Computed values

Calculations on cubic Ba6GeO8 (space group Fm-3m) with rigid-ion Morse (force field) yield an atomic volume of 20.2 Å³/atom.
With rev-vdW-DF2+U+SOC, we obtain for ThCr2Si2-type GdIr2Si2 (biaxially strained by +1% in the (001) plane) a net magnetization of 0.00 μ_B/atom.
Calculations on orthorhombic Cs2La2ZnCdSe6 (space group Amm2) with r2SCAN+D4 (remark: doubtful: it includes the strain energy of another functional's geometry) yield a heat of formation of -1.66 eV/atom.
Calculations on rhombohedral CdZnSSe (space group R3m) with DFT (PBEsol) yield a calculated VBM–CBM gap of 0.54 eV. In experiments on Cd0.5Zn0.5S0.5Se0.5 (wurtzite, P63mc), the band gap is 2.45 eV (film, 300 K, optical transmission).
With r2SCAN+SOC, we obtain for rhombohedral YHfN2 (space group R-3m) a density of states within about 0.2 eV of the Fermi energy of 0.214 states/eV per atom and an avg. Fermi velocity v_F of 9.082 10⁵ m/s.
Calculations on zinc-blende CuO (+2.4% [110] uniaxial strain, lateral dimensions fixed) with MACE-MPA-0 (machine-learned potential) yield a wavenumber of the lowest-lying optical phonon at the Brillouin zone centre (negative if imaginary) of 265.8 cm^-1.
With DFT (PBEsol), we obtain for tetragonal CoPt3Ni4 (space group P4/mmm) (remark: without LO-TO splitting) a maximum zone-center phonon frequency (no LO-TO splitting) of 256 cm^-1.
With HSE06 hybrid DFT, we obtain for AlBP2 (space group Pmc21) a calculated VBM–CBM gap of 1.13 eV.
Calculations on trigonal GaAl3As3Sb (space group P3m1) (biaxially strained by -1.2% in the (0001) plane) with PET-MAD-S 1.6 (machine-learned potential) yield an atomic volume of 24.0 Å³/atom.
Calculations on triclinic BiSb5WO12 (space group P1) with r2SCAN meta-GGA (remark: doubtful) yield a reciprocal of the direction-averaged inverse hole effective mass of 1.192 mₑ.
Calculations on tetragonal ScZr2MgN (space group P4/mmm) with rSCAN yield an atomic volume of 18.3 Å³/atom.
With DFT (PBEsol), we obtain for zinc-blende InP (space group F-43m) (-1% biaxial strain in the (110) plane) an atomic volume of 25.1 Å³/atom. In experiments on unstrained InP (F-43m), the volume is 25.03 Å³/atom (diffraction).
With HSE06 hybrid DFT, we obtain for hexagonal Mg3IrNi2In3 (space group P-62m) an atomic volume of 17.1 Å³/atom.
Calculations on hexagonal YZnP (space group P-6m2) with HISS yield a density of states within about 0.2 eV of the Fermi energy of 0.088 states/eV per atom, a Hill-averaged shear modulus G_H of 57.88 GPa, a Young's modulus E in the Hill approximation of 144.6 GPa, an elastic stiffness c11 of 174.0 GPa, an elastic stiffness c12 of 71.52 GPa and an elastic stiffness c13 of 64.23 GPa.
Calculations on monoclinic SbP3S2Se4 (space group Cm) with rVV10 yield a calculated density of 4.090 g/cm³, a mean distance to the closest neighbouring atom of 2.364 angstrom, a lattice parameter a of 13.93 angstrom, a b of 3.707 angstrom, a cell length c of 9.409 angstrom and an interaxial angle β in the conventional cell of 96.38 °.
With HSE06 hybrid DFT, we obtain for tetragonal YZnSbO (space group P4/nmm) a calculated direct band gap of 1.217 eV and a reciprocal of the direction-averaged inverse hole effective mass of 0.290 mₑ.
Calculations on tetragonal Ca2MgF6 (space group I4/mmm) with r2SCAN meta-GGA yield a calculated VBM–CBM gap of 7.35 eV.
With r2SCAN meta-GGA, we obtain for orthorhombic MgPd5 (space group Cmmm) ((001) biaxial strain, ε_∥ = +2.4%, ε_⊥ = 0) a mean distance to the closest neighbouring atom of 2.792 angstrom, a d_min(Pd–first shell) of 2.792 angstrom and a distance from palladium to the furthest atom in its first coordination sphere of 2.835 angstrom.
With r2SCAN meta-GGA, we obtain for tetragonal Rb2PdH2 (space group I4/mmm) a calculated VBM–CBM gap of 1.34 eV.
With HSE06 hybrid DFT, we obtain for triclinic Cu2AlInSeSTe2 (space group P1) a heat of formation of -0.58 eV/atom.
With DFT (PBEsol), we obtain for monoclinic SrCaHf3O8 (space group Cm) a one-third of the trace of the high-frequency dielectric tensor of 3.870 and a n_avg (long-wavelength limit, mean over directions) of 1.967.
With DFT-LDA, we obtain for tetragonal Cd2HgZnS4 (space group P-4m2) an electron effective mass of 0.08 mₑ.
Calculations on rhombohedral Pb2Sc2STe4 (space group R3m) with r2SCAN+rVV10 (remark: without LO-TO splitting) yield a maximum zone-center phonon frequency (no LO-TO splitting) of 246 cm^-1.
Calculations on monoclinic K2TeBr3Cl3 (space group Cm) (in the unit cell of Rb2TeBr3Cl3) with r2SCAN meta-GGA yield a wavenumber of the lowest-lying optical phonon at the Brillouin zone centre (negative if imaginary) of -27.50 cm^-1, a one-third of the trace of the high-frequency dielectric tensor of 3.336 and a n_avg (long-wavelength limit, mean over directions) of 1.826.